Computed values

When Lu2S3 [Pnma] is calculated with HSE06+D3(BJ) (remark: without LO-TO splitting), the ω<sub>max</sub>(Γ) is 368 cm⁻¹. Experiment gives Lu2S3 (R-3c) a highest zone-centre phonon of 312 cm⁻¹ (doped, highest Raman peak).